{"compound": "CdZn3STe3", "space_group": "Pm", "system": "+2% biaxial strain in the (001) plane, other dimensions held", "method": "HSE06@PBE", "calculated band gap [eV]": 1.42}
{"compound": "WTe2 (tungsten ditelluride)", "system": "ultrathin sheet", "method": "r2SCAN meta-GGA", "calculated band gap [eV]": 1.13}
{"compound": "Al4Se3S", "space_group": "P3m1", "system": "on the lattice of Ga4Se3S", "method": "PBEsol0", "calculated band gap [eV]": 2.20}
{"compound": "orthorhombic Y2TaNbO8", "space_group": "C222, No. 21", "system": "+2.4% uniaxial strain parallel to [001]", "method": "GGA-PBE", "calculated band gap [eV]": 2.09}
{"compound": "trigonal NbWSe4", "space_group": "P-3m1, No. 164", "method": "rSCAN", "calculated band gap [eV]": 0.00}
{"compound": "Fe7Ni", "space_group": "Im-3m", "system": "-3% uniaxial strain along [110]", "method": "GGA-PBE", "calculated band gap [eV]": 0.00}
{"compound": "MgGeN2", "space_group": "P3m1", "system": "+2% biaxial strain in the (0001) plane, other dimensions held", "observed": "MgGeN2 (Pna21): band gap = 4.28 eV (film, optical transmittance)", "method": "GGA-PBEsol", "calculated band gap [eV]": 0.00}
{"compound": "hexagonal Mo4GaAlC2", "space_group": "P-6m2, No. 187", "method": "GGA-PBEsol", "calculated band gap [eV]": 0.00}
{"compound": "trigonal ScGe2SbTe5", "space_group": "P3m1, No. 156", "system": "[11-20] axis strained by +1%, remaining dimensions unchanged", "method": "LDA (VWN)", "calculated band gap [eV]": 0.41}
{"compound": "titanium dioxide-II", "space_group": "Pbcn, No. 60", "system": "+1% equibiaxial strain in (100)", "observed": "TiO2 (Pbcn): optical gap = 3.18 eV (nanostructure, roughly, taken as an indirect gap, at an unstated temperature, by EELS and diffuse reflectance, on a nanocrystalline powder)", "method": "GFN1-xTB (tight binding)", "calculated band gap [eV]": 2.02}
{"compound": "tetragonal Zr3TiO8", "space_group": "P-4m2, No. 115", "system": "under an applied pressure of 10 GPa", "method": "SCAN", "calculated band gap [eV]": 2.76}
{"compound": "SrMn2BiO6", "space_group": "I4mm", "system": "-3.6% uniaxial strain along [100], other dimensions held", "method": "r2SCAN meta-GGA", "calculated band gap [eV]": 0.00}
{"compound": "Cd2SSe", "space_group": "P4/mmm", "system": "started as P4/mmm", "method": "TPSS", "calculated band gap [eV]": 0.00}
{"compound": "Mg5SSe3Te", "space_group": "Imm2", "method": "GGA-PBE", "calculated band gap [eV]": 1.78}
{"compound": "orthorhombic HfSnS4", "space_group": "Pmmn, No. 59", "method": "HSE06@PBE", "calculated band gap [eV]": 1.73}
{"compound": "FeNbS4", "system": "ultrathin sheet", "method": "GGA-PBE", "remark": "not the ground state", "calculated band gap [eV]": 0.00}
{"compound": "rhombohedral Cd2Zn3O5", "space_group": "R3m, No. 160", "system": "+3% equibiaxial strain in (10-10)", "observed": "Cd0.4Zn0.6O (alloy, wurtzite, P63mc): optical gap = 2.95 eV (direct, electrodeposited polycrystalline film, optical transmission)", "method": "GGA-PBE", "calculated band gap [eV]": 0.00}
{"compound": "Au4In7Bi", "space_group": "Amm2", "system": "+2.4% biaxial strain in the (100) plane, other dimensions held", "method": "optB88-vdW", "calculated band gap [eV]": 0.00}
{"compound": "rock-salt PbSe", "space_group": "Fm-3m", "observed": "band gap = 0.28 eV (cubic, 298 K)", "method": "GW (G0W0@PBE)", "calculated band gap [eV]": 0.59}
{"compound": "monoclinic Ni2PAsS2", "space_group": "P21, No. 4", "method": "GGA-PBEsol", "calculated band gap [eV]": 0.00}
{"compound": "trigonal Li2Ga2SSe3", "space_group": "P3m1, No. 156", "system": "lattice fixed to that of In2Ga2SSe3", "method": "HSEsol", "calculated band gap [eV]": 0.57}
{"compound": "rhombohedral TiRuO3", "space_group": "R3c, No. 161", "method": "SCAN", "calculated band gap [eV]": 0.62}
{"compound": "ST12 germanium", "method": "SCAN", "calculated band gap [eV]": 0.59}
{"compound": "monoclinic In3SbSeTe5", "space_group": "Cm, No. 8", "method": "PBEsol+D3", "calculated band gap [eV]": 0.00}